Calculated properties

We ran DFT-PBEsol on InGaAl2N4 (P3m1) (-1% uniaxial strain along [1-100]) and found that its length of lattice vector a is 3.202 angstrom, its lattice parameter c is 10.59 angstrom, its mass density is 5.170 g/cm3, its average nearest-neighbor distance ⟨dNN⟩ is 1.926 angstrom, its minimum first-shell coordination distance d_min of N is 1.868 angstrom and its maximum first-shell bond length around nitrogen is 2.179 angstrom.

We ran PET-OMat-S (machine-learned potential) on an atomically thin sheet of plumbous oxide (PbO) (uniaxial strain of +0.5% parallel to the shortest primitive vector) and found that its E_strain is 0.047 meV atom⁻¹ and its uniaxial stress (tension positive) is 0.076 N/m.

When LaNi2Ge2 (I4/mmm) is calculated with DFT (LDA), the average DOS within approximately ±0.2 eV of the Fermi level is 0.772 states/eV per atom.

We ran DFT-PBE on MgLaAlO4 (I4mm) and found that its electron band mass is 0.34 m_e.

When NaBeAs (P63/mmc) (initial space group P63mc) is calculated with HSE06@PBE, the computed minimum direct energy gap is 2.047 eV.

When Ga4NAs3 (Cmmm) (P = 4 GPa) is calculated with DFT-PBE, the length of lattice vector a is 7.481 angstrom, the unit-cell parameter b is 10.14 angstrom, the lattice parameter c is 3.473 angstrom, the mass density is 6.526 g/cm3, the average nearest-neighbor distance ⟨dNN⟩ is 2.423 angstrom and the minimum first-shell coordination distance d_min of Ga is 2.273 angstrom.

When GeSiN2O (Cm) ([100] axis strained uniaxially by -2%) is calculated with PBE+D3, the electron band mass is 0.46 m_e.

When TiSSe (P63mc) (on the lattice of MoSSe) is calculated with PBE+D3(BJ), the average DOS within approximately ±0.2 eV of the Fermi level is 0.401 states/eV per atom.

We ran SevenNet-0 (machine-learned potential) on Cu5In3 (P-6m2) and found that its cell volume per atom is 16.4 Å³ per atom.

When VWC2 (Pmm2) is calculated with revTPSS, the average DOS within approximately ±0.2 eV of the Fermi level is 0.718 states/eV per atom and the mean Fermi speed is 3.070 10⁵ m/s.

We ran DFT-PBEsol on ordered Hf0.25Zr0.75Se2 (Pm) and found that its average first-shell bond length around the Se site is 2.739 angstrom.

We ran DFT-PBE on fluorite hafnium(IV) oxide (remark: doubtful: it includes the strain energy of another functional's geometry) and found that its formation energy from the elements is -3.45 eV per atom. Measurements on HfO2 (phase not stated) find a formation enthalpy of -1094 kJ/mol.

We ran LAK on Pb3ZrSn2O9 (Cmmm) (on the lattice of Pb3ZrTi2O9) and found that its computed electronic band gap is 3.39 eV.

We ran DFT-PBEsol on rock-salt YS (Fm-3m) and found that its average DOS within approximately ±0.2 eV of the Fermi level is 0.437 states/eV per atom, its mean Fermi speed is 9.025 10⁵ m/s, its directionally averaged bare plasma frequency is 6.965 eV and its directionally averaged resistivity–mean free path product is 9.719 10⁻¹⁶ Ω m².

We ran DFT (r2SCAN) on GeSiCSn (Cm) (P = 5 GPa) and found that its cell volume per atom is 17.1 Å³ per atom.

When bcc elemental lithium is calculated with DFT-PBEsol, the stiffness matrix element C44 is 11.04 GPa and the νH is 0.357. When it is measured, the C44 is 9.9 GPa and the Poisson's ratio is 0.362 (bcc, 298 K, annealed).

When AgMg3 (P63/mmc) is calculated with DFT (LDA) (remark: doubtful), the average DOS within approximately ±0.2 eV of the Fermi level is 0.287 states/eV per atom.

When SrTiSi2 (Pmc21) is calculated with DFT-PBEsol, the maximum first-shell bond length around silicon is 2.626 angstrom.

When Li5NiF8 (C2/m) is calculated with PBE+U, the formation energy from the elements is -2.85 eV per atom.

When PbInNH2 (P-6m2) is calculated with TPSS (remark: doubtful), the average DOS within approximately ±0.2 eV of the Fermi level is 0.132 states/eV per atom.

When InAl2GaPAs3 (Pm) is calculated with HSE06@PBE, the computed minimum direct energy gap is 1.826 eV.

When C15 CaPd2 is calculated with DFT-PBE, the cell volume per atom is 19.3 Å³ per atom.

When ZrNb2V3N6 (P3m1) ([0001] axis strained uniaxially by -1%) is calculated with DFT-PBE, the cell volume per atom is 9.9 Å³ per atom.

When chalcopyrite BeSiN2 (I-42d) (+1.2% uniaxial strain along [001]) is calculated with DFT-PBEsol, the cell volume per atom is 8.4 Å³ per atom. Experiment gives unstrained BeSiN2 (Pna21) a volume of 8.36 Å³/atom (diffraction).

We ran MACE-MPA-0 (machine-learned potential) on inverse perovskite Ba3PbO and found that its incompressibility is 35 GPa.

We ran vdW-DF-cx on 2H-Si0.5Ge0.5 ((0001)-plane biaxial strain: +1.2%) and found that its computed electronic band gap is 0.20 eV. Measurements on Si0.5Ge0.5 (alloy, amorphous) find an optical gap of 1.45 eV (film, hydrogenated a-Si,Ge:H, about 50 at.% Ge, glow discharge, Tauc plot).

When strontium titanium trioxide (SrTiO3) (P4mm) is calculated with DFT-PBE (remark: doubtful: it includes the strain energy of another functional's geometry), the formation energy from the elements is -3.13 eV per atom. As measured, SrTiO3 (Pm-3m) has a formation enthalpy of -400.9 kcal/mol (298 K).

When PbGe3Si2N8 (C2) is calculated with DFT-PBEsol, the reciprocal of the direction-averaged inverse hole effective mass is 1.311 m_e.

When YGa3N4 (Pm-3m) is calculated with DFT (LDA), the cell volume per atom is 10.8 Å³ per atom.

We ran DFT-PBEsol on weberite-type Y3TaO7 (C2221) ([010] axis strained uniaxially by -2%) and found that its length of lattice vector a is 7.510 angstrom, its unit-cell parameter b is 10.23 angstrom, its lattice parameter c is 7.438 angstrom, its mass density is 6.506 g/cm3, its average nearest-neighbor distance ⟨dNN⟩ is 2.085 angstrom and its minimum first-shell coordination distance d_min of Ta is 1.923 angstrom. Experiment gives Y3TaO7 (C2221) a = 7.424, b = 10.476, c = 7.452 Å (diffraction, on the paper's own axes).

When CsKZnSe2 (P-4m2) is calculated with MACE-MPA-0 (machine-learned potential), the min. optical phonon freq. at Γ (imag. as negative) is -55.75 cm-1.

We ran DFT (LDA) on wurtzite cadmium monoxide and found that its Hill shear modulus is 14.96 GPa, its Young's modulus (Voigt–Reuss–Hill average) is 42.94 GPa, its stiffness matrix element C11 is 144.3 GPa, its stiffness matrix element C12 is 114.4 GPa, its stiffness matrix element C13 is 100.0 GPa and its stiffness matrix element C33 is 109.1 GPa.